HfTiPdCu intermetallic [P4mm]
functional: MS2
mean density of states in a window of roughly ±0.2 eV centred on E<sub>F</sub>: 0.547 states/eV per atom
mean magnitude of the group velocity on the Fermi surface: 3.801 10⁵ m/s

AgZnGaAl2 [I4mm]
functional: PBEsol+D3
formation energy: 0.09 eV per atom

stannite-type SnZnAg<sub>2</sub>S<sub>4</sub>
functional: HSE
cell length a: 5.515 Å
length of lattice vector c: 12.22 Å
theoretical density: 4.718 g/cm3
average nearest-neighbor distance ⟨d<sub>NN</sub>⟩: 2.426 Å
average distance between Ag and its 4 nearest neighbours: 2.564 Å
measured: a = 5.786, c = 10.829 Å (pirquitasite, stannite type); SnZnAg2S4 (pirquitasite, I-4): density 4.822 g/cm³ (X-ray density, natural mineral)

Ca<sub>2</sub>AgCd intermetallic [Fm-3m], on the lattice of Ca2AgIn
functional: GGA-PBEsol
calculated energy gap: 0.00 eV

Ga2S2Se [Cc], -1% biaxial strain in the (001) plane
functional: GGA-PBEsol
volume per atom: 22.2 Å3/atom

Sr<sub>2</sub>CuAgF<sub>8</sub> (strontium copper silver fluoride) [Fmmm]
functional: r²SCAN
remark: doubtful: two programs disagree under PBEsol
net spin moment: 0.17 μB/atom

YTa<sub>2</sub>Ga<sub>4</sub> intermetallic [I4/mmm]
functional: r²SCAN
formation energy: -0.47 eV per atom

H<sub>5</sub>NCl<sub>2</sub> [Imm2], at 4 GPa
functional: rVV10
lowest optical-branch frequency at the BZ center (negative for an imaginary mode): 123.8 1/cm

KBrCl2 [R-3m]
functional: HISS
single-crystal elastic constant C44: 6.27 GPa

CaMgAu<sub>2</sub>In<sub>2</sub> intermetallic [P-3m1]
functional: HSE
bulk modulus: 56 GPa

SrVF<sub>6</sub> (strontium vanadium fluoride) [R-3m]
functional: revPBE0
largest atomic spin magnetic moment: 0.842 Bohr magnetons

Hg<sub>2</sub>B (mercury boride) [P-3m1]
functional: GGA-PBEsol
calculated energy gap: 0.00 eV

LiCo<sub>2</sub>Si (lithium cobalt silicide) [Fm-3m], on the lattice of MnCo2Si
functional: AM05
net spin moment: 0.00 μB/atom

BaIrZn<sub>3</sub> intermetallic [I4mm]
functional: PET-OMAD-S (machine-learned potential)
remark: doubtful: it relaxed to a cell whose proportions differ from the given one's by over 8%
modulus of rigidity (Hill average): 23.56 GPa
polycrystalline Young's modulus (Hill): 62.56 GPa
single-crystal elastic constant C11: 99.38 GPa
single-crystal elastic constant C12: 23.72 GPa
single-crystal elastic constant C13: 52.86 GPa
single-crystal elastic constant C33: 93.30 GPa

LiCaYF<sub>6</sub> (lithium calcium yttrium fluoride) [P3]
functional: HISS
electron effective mass: 0.69 mₑ

wurtzite CdS [P63mc], at 3 GPa
functional: HSE
calculated energy gap: 2.10 eV
measured: CdS (P63mc) at ambient pressure: band gap 2.42 eV

Gd2Ni2Si5Ge [Amm2]
functional: PBEsol+SOC
net spin moment: 1.37 μB/atom

Ta<sub>5</sub>Sn intermetallic [Cmmm]
functional: r²SCAN
cell length a: 4.614 Å
unit-cell parameter b: 13.73 Å
length of lattice vector c: 3.494 Å
theoretical density: 15.36 g/cm3
average nearest-neighbor distance ⟨d<sub>NN</sub>⟩: 2.847 Å

Lu3Ni2Au [P4/mmm]
functional: BEEF-vdW
bulk modulus: 89 GPa

Ba<sub>2</sub>RuRhGe<sub>2</sub> (barium ruthenium rhodium germanide) [P-4m2]
functional: PET-OMat-S (machine-learned potential)
remark: without LO-TO splitting
highest Γ-point phonon frequency: 247 1/cm

ScV2N [Cmmm]
functional: HSE
lowest optical-branch frequency at the BZ center (negative for an imaginary mode): 222.4 1/cm

N<sub>2</sub>S<sub>3</sub>O<sub>2</sub> [C2/c], at 8 GPa
functional: HSE06+D3(BJ)
remark: without LO-TO splitting
highest Γ-point phonon frequency: 1267 1/cm

In<sub>2</sub>GaP<sub>3</sub> (indium gallium phosphide) [I-4m2], at 1 GPa
functional: r²SCAN
cell length a: 4.041 Å
length of lattice vector c: 17.27 Å
theoretical density: 4.619 g/cm3
average nearest-neighbor distance ⟨d<sub>NN</sub>⟩: 2.458 Å
shortest bond length from P to its first coordination sphere: 2.393 Å
longest center-to-vertex distance in the P coordination polyhedron: 2.530 Å

InGa3N4 [R3m], +0.75% shear strain between [1-100] and [11-20]
functional: r²SCAN
remark: without LO-TO splitting
highest Γ-point phonon frequency: 729 1/cm